Relaxed structures from a DFT study of Ni on Ga's site in GaAs (F-43m); neutral

They can include metastable forms, forms that only their symmetry keeps from distorting, and reference structures, such as a clean host or a free molecule. Many lattices were held, and may come from another functional.

A supercell with the defect (32 As, 31 Ga and 1 Ni atoms, net moment 3 μB), relaxed in r2SCAN:
64
Lattice="0 11.3437 0 -11.3437 0 0 0 0 11.3437" pbc="T T T"
Ga -5.672 -0.001 0
Ni 0 -0.001 0
Ga -8.527 2.816 0.006
Ga -5.672 5.671 0
Ga 0 5.671 0
Ga -2.817 8.526 0.005
As -9.983 1.36 1.361
As -4.25 1.415 1.416
As -7.096 4.247 1.417
As -1.416 4.249 1.416
As -9.927 7.093 1.417
As -4.248 7.095 1.417
As -7.094 9.926 1.417
As -1.36 9.982 1.361
Ga -8.527 0.004 2.817
Ga -11.338 2.816 2.817
Ga -5.671 2.833 2.834
Ga -8.509 5.671 2.834
Ga -2.834 5.671 2.834
Ga -5.672 8.509 2.834
Ga -0.005 8.526 2.817
Ga -2.816 11.338 2.817
As -7.096 1.416 4.248
As -9.926 4.247 4.248
As -1.417 7.095 4.248
As -4.248 9.926 4.248
As -1.416 1.415 4.25
As -4.253 4.253 4.254
As -7.09 7.089 4.254
As -9.927 9.926 4.25
Ga -5.672 -0.001 5.672
Ga 0 -0.001 5.672
Ga -8.51 2.833 5.672
Ga -2.834 2.833 5.672
Ga -5.672 5.671 5.672
Ga 0 5.671 5.672
Ga -8.51 8.509 5.672
Ga -2.834 8.509 5.672
As -9.927 1.416 7.094
As -4.248 1.416 7.096
As -1.417 4.247 7.096
As -7.09 4.253 7.09
As -9.926 7.095 7.096
As -4.254 7.089 7.09
As -7.096 9.926 7.096
As -1.417 9.926 7.094
Ga -2.817 0.004 8.527
Ga -5.672 2.833 8.51
Ga -0.005 2.816 8.527
Ga -8.51 5.671 8.51
Ga -2.834 5.671 8.51
Ga -11.339 8.526 8.527
Ga -5.671 8.509 8.51
Ga -8.527 11.338 8.527
As -7.094 1.415 9.928
As -9.927 4.249 9.928
As -4.248 4.247 9.927
As -7.096 7.095 9.927
As -1.416 7.093 9.927
As -4.25 9.926 9.927
As -1.361 1.36 9.983
As -9.983 9.982 9.983
Ga -2.817 2.816 11.338
Ga -8.527 8.526 11.339

A supercell with the defect (108 As, 107 Ga and 1 Ni atoms, net moment 3 μB), relaxed in r2SCAN:
216
Lattice="0 17.0155 0 -17.0155 0 0 0 0 17.0155" pbc="T T T"
Ga -11.349 0.001 -0.001
Ga -5.667 0.001 -0.001
Ga -14.204 2.812 0.013
Ga -8.509 2.834 0
Ga -11.35 5.666 0
Ga -5.667 5.667 0.003
Ga 0.001 5.666 -0.001
Ga -14.181 8.507 0
Ga -8.507 8.509 0.003
Ga -2.833 8.508 0
Ga -11.348 11.349 0.003
Ga 0.001 11.348 -0.001
Ga -5.663 11.352 -0.001
Ga -8.507 14.182 0
Ga -2.808 14.207 0.009
As -1.343 15.673 1.343
As -15.657 1.358 1.368
As -9.928 1.417 1.417
As -4.248 1.416 1.417
As -12.771 4.244 1.417
As -1.416 4.247 1.416
As -7.089 4.252 1.418
As -15.599 7.088 1.417
As -9.929 7.087 1.416
As -4.252 7.089 1.417
As -12.764 9.926 1.418
As -7.085 9.93 1.416
As -1.417 9.927 1.417
As -15.599 12.767 1.417
As -9.927 12.764 1.417
As -4.241 12.775 1.414
As -12.768 15.599 1.416
As -7.088 15.598 1.417
Ga -14.2 0.006 2.818
Ga -8.507 0 2.833
Ga -17.009 2.816 2.818
Ga -11.347 2.834 2.834
Ga -5.669 2.834 2.834
Ga -14.181 5.669 2.834
Ga -8.508 5.671 2.835
Ga -2.834 5.669 2.834
Ga -11.344 8.508 2.835
Ga -5.67 8.509 2.835
Ga 0 8.508 2.833
Ga -14.182 11.347 2.834
Ga -8.506 11.346 2.835
Ga -2.833 11.35 2.833
Ga -11.347 14.182 2.834
Ga -5.666 14.182 2.833
Ga -0.009 14.207 2.808
Ga -2.808 17.006 2.808
As -12.77 1.418 4.247
As -1.417 1.416 4.248
As -15.598 4.246 4.247
As -1.414 12.775 4.241
As -15.599 15.598 4.248
As -4.241 15.601 4.241
As -7.089 1.417 4.252
As -9.927 4.253 4.253
As -4.253 4.253 4.253
As -12.763 7.089 4.253
As -7.089 7.09 4.253
As -1.417 7.089 4.252
As -15.598 9.927 4.252
As -9.925 9.926 4.253
As -4.252 9.928 4.252
As -12.763 12.763 4.253
As -7.087 12.764 4.252
As -9.927 15.598 4.252
Ga -5.663 0.001 5.663
Ga 0.001 0.001 5.667
Ga -14.181 2.834 5.67
Ga -8.507 2.834 5.67
Ga -2.834 2.834 5.669
Ga -11.345 5.671 5.672
Ga -5.671 5.672 5.671
Ga -0.003 5.667 5.667
Ga -14.181 8.508 5.67
Ga -8.507 8.508 5.671
Ga -2.835 8.509 5.67
Ga -11.344 11.345 5.671
Ga -5.67 11.345 5.67
Ga 0.001 11.352 5.663
Ga -14.182 14.181 5.669
Ga -8.506 14.181 5.67
Ga -2.833 14.182 5.666
Ga -11.348 17.013 5.667
As -15.599 1.417 7.09
As -9.929 1.418 7.088
As -4.252 1.417 7.089
As -12.763 4.253 7.09
As -7.09 4.253 7.09
As -1.418 4.252 7.089
As -15.598 7.087 7.088
As -9.926 7.089 7.09
As -4.253 7.09 7.089
As -12.762 9.926 7.09
As -7.089 9.926 7.089
As -1.416 9.93 7.085
As -15.598 12.763 7.089
As -9.925 12.763 7.089
As -4.252 12.764 7.087
As -12.764 15.598 7.089
As -7.085 15.6 7.085
As -1.417 15.598 7.088
Ga -14.181 0 8.509
Ga -2.833 0 8.507
Ga -11.346 2.834 8.509
Ga -5.67 2.834 8.507
Ga 0 2.834 8.509
Ga -14.181 5.67 8.509
Ga -8.508 5.671 8.508
Ga -2.835 5.671 8.508
Ga -11.345 8.507 8.508
Ga -5.671 8.508 8.507
Ga -0.003 8.509 8.507
Ga -14.181 11.345 8.507
Ga -8.507 11.344 8.507
Ga -2.835 11.346 8.506
Ga -11.344 14.18 8.508
Ga -5.67 14.181 8.506
Ga 0 14.182 8.507
Ga -8.507 17.013 8.507
As -12.765 1.417 9.929
As -7.088 1.418 9.929
As -1.417 1.417 9.928
As -15.598 4.251 9.929
As -9.927 4.253 9.927
As -4.253 4.253 9.927
As -12.763 7.089 9.927
As -7.09 7.089 9.926
As -1.416 7.087 9.929
As -15.598 9.927 9.929
As -9.926 9.926 9.926
As -4.253 9.926 9.925
As -12.763 12.762 9.927
As -7.089 12.763 9.925
As -1.417 12.764 9.927
As -15.599 15.598 9.928
As -9.929 15.599 9.929
As -4.252 15.598 9.927
Ga -11.35 0 11.35
Ga 0.001 0.001 11.349
Ga -14.183 2.832 11.35
Ga -8.509 2.834 11.346
Ga -2.834 2.834 11.347
Ga -11.346 5.67 11.346
Ga -5.672 5.671 11.345
Ga 0 5.666 11.35
Ga -14.181 8.506 11.346
Ga -8.508 8.507 11.345
Ga -2.835 8.508 11.344
Ga -11.345 11.344 11.345
Ga -5.671 11.345 11.344
Ga -0.003 11.349 11.348
Ga -14.181 14.181 11.347
Ga -8.508 14.18 11.344
Ga -2.834 14.182 11.347
Ga -5.667 17.013 11.348
As -15.601 1.415 12.771
As -9.929 1.417 12.765
As -4.247 1.418 12.77
As -1.417 4.244 12.771
As -12.764 4.251 12.764
As -7.09 4.253 12.763
As -15.598 7.087 12.765
As -9.927 7.089 12.763
As -4.253 7.089 12.763
As -12.763 9.925 12.763
As -7.09 9.926 12.762
As -1.418 9.926 12.764
As -15.598 12.768 12.77
As -9.927 12.762 12.763
As -4.253 12.763 12.763
As -12.771 15.598 12.771
As -7.089 15.598 12.764
As -1.416 15.599 12.768
Ga -8.509 0 14.181
Ga -2.818 0.006 14.2
Ga -11.35 2.832 14.183
Ga -5.67 2.834 14.181
Ga -0.013 2.812 14.204
Ga -14.183 5.666 14.183
Ga -8.509 5.67 14.181
Ga -2.834 5.669 14.181
Ga -11.346 8.506 14.181
Ga -5.67 8.508 14.181
Ga 0 8.507 14.181
Ga -14.181 11.345 14.181
Ga -8.507 11.345 14.181
Ga -2.834 11.347 14.182
Ga -17.009 14.197 14.2
Ga -11.347 14.181 14.181
Ga -5.669 14.181 14.182
Ga -14.204 17.003 14.204
As -12.771 1.415 15.601
As -7.09 1.417 15.599
As -15.601 4.245 15.601
As -4.247 4.246 15.598
As -9.929 4.251 15.598
As -12.765 7.087 15.598
As -7.088 7.087 15.598
As -1.417 7.088 15.599
As -15.599 9.926 15.599
As -9.929 9.927 15.598
As -4.252 9.927 15.598
As -12.77 12.768 15.598
As -7.089 12.763 15.598
As -1.417 12.767 15.599
As -9.928 15.598 15.599
As -4.248 15.598 15.599
As -1.368 1.358 15.657
As -15.657 15.647 15.657
Ni -17.001 0.014 17.001
Ga -2.818 2.816 17.009
Ga -14.2 14.197 17.009

A supercell with the defect (32 As, 31 Ga and 1 Ni atoms, net moment 3 μB), relaxed in HSE06 with r2SCAN's correction to the forces for the k-mesh:
64
Lattice="0 11.3332 0 -11.3332 0 0 0 0 11.3332" pbc="T T T"
Ga -5.666 0 -0.001
Ga -8.509 2.825 0.001
Ga -2.819 2.816 0.004
Ga -5.667 5.667 0
Ga 0 5.667 -0.001
Ga -8.517 8.514 0.004
Ga -2.816 8.517 0.022
As -9.949 1.384 1.37
As -4.245 1.409 1.419
As -7.085 4.248 1.417
As -1.416 4.249 1.416
As -9.924 7.088 1.419
As -4.248 7.085 1.418
As -7.084 9.918 1.416
As -1.367 9.966 1.367
Ga -5.666 2.829 2.831
Ga -0.004 2.816 2.819
Ga -8.504 5.667 2.831
Ga -2.835 5.664 2.835
Ga -5.669 8.498 2.835
Ga -0.022 8.517 2.816
Ga -8.517 11.329 2.819
Ga -2.816 11.311 2.816
As -7.089 1.416 4.242
As -1.419 1.409 4.245
As -9.918 4.244 4.242
As -1.418 7.085 4.248
As -9.924 9.914 4.245
As -4.248 9.915 4.248
As -4.251 4.247 4.251
As -7.086 7.082 4.251
Ga -5.667 -0.001 5.667
Ga 0.001 0 5.666
Ga -8.501 2.832 5.665
Ga -2.831 2.829 5.666
Ga -5.667 5.666 5.667
Ga -0.001 5.667 5.667
Ga -8.504 8.503 5.666
Ga -2.835 8.498 5.669
As -9.916 1.418 7.083
As -4.242 1.416 7.089
As -1.417 4.248 7.085
As -7.083 4.25 7.083
As -9.918 7.091 7.089
As -4.251 7.082 7.086
As -7.085 9.917 7.085
As -1.416 9.918 7.084
Ga -8.509 -0.001 8.509
Ga -5.665 2.832 8.501
Ga -0.001 2.824 8.509
Ga -8.501 5.668 8.501
Ga -2.831 5.667 8.504
Ga -5.666 8.503 8.504
Ga -0.004 8.514 8.517
Ga -2.819 11.329 8.518
As -7.083 1.418 9.916
As -1.369 1.384 9.949
As -4.242 4.244 9.918
As -9.916 4.25 9.915
As -7.089 7.091 9.918
As -1.419 7.088 9.924
As -4.245 9.914 9.924
As -9.949 9.963 9.949
Ni -11.325 0.007 11.326

A supercell with the defect (32 As, 31 Ga and 1 Ni atoms, net moment 3 μB), relaxed in PBEsol with r2SCAN's correction to the forces for the k-mesh:
64
Lattice="0 11.3667 0 -11.3667 0 0 0 0 11.3667" pbc="T T T"
Ga -5.683 0 0
Ga -8.554 2.813 0.013
Ga -5.684 5.683 0.002
Ga 0 5.683 0
Ga -2.817 8.549 0.001
Ni -0.005 11.361 0.006
As -10.03 1.337 1.342
As -1.344 10.022 1.345
As -4.256 1.423 1.415
As -7.113 4.253 1.419
As -1.418 4.257 1.417
As -9.944 7.11 1.416
As -4.252 7.114 1.418
As -7.109 9.949 1.418
Ga -8.549 0.013 2.815
Ga -11.353 2.817 2.815
Ga -5.683 2.839 2.84
Ga -8.527 5.683 2.841
Ga -2.838 5.683 2.838
Ga -5.684 8.528 2.838
Ga -0.001 8.549 2.817
Ga -2.817 11.365 2.817
As -7.111 1.421 4.256
As -1.415 1.423 4.256
As -9.946 4.255 4.256
As -4.261 4.264 4.261
As -7.103 7.106 4.261
As -1.418 7.114 4.252
As -4.252 9.949 4.252
As -9.944 9.951 4.256
Ga 0 0 5.683
Ga -8.529 2.838 5.687
Ga -2.84 2.839 5.683
Ga -5.684 5.682 5.684
Ga -0.002 5.683 5.684
Ga -8.527 8.526 5.683
Ga -2.838 8.528 5.684
Ga -5.684 11.365 5.684
As -9.95 1.417 7.112
As -4.256 1.421 7.111
As -7.105 4.262 7.105
As -1.419 4.253 7.113
As -9.946 7.111 7.111
As -4.261 7.106 7.103
As -7.114 9.948 7.114
As -1.418 9.949 7.11
Ga -2.815 0.013 8.55
Ga -5.687 2.838 8.529
Ga -8.529 5.68 8.529
Ga -2.841 5.684 8.527
Ga -5.683 8.526 8.527
Ga -11.354 8.551 8.549
Ga -0.013 2.812 8.554
Ga -8.554 11.354 8.554
As -7.112 1.417 9.95
As -9.95 4.254 9.95
As -4.256 4.255 9.946
As -7.111 7.111 9.946
As -1.416 7.11 9.944
As -4.256 9.951 9.944
As -1.341 1.336 10.03
As -10.03 10.024 10.03
Ga -2.815 2.817 11.353
Ga -8.549 8.551 11.354
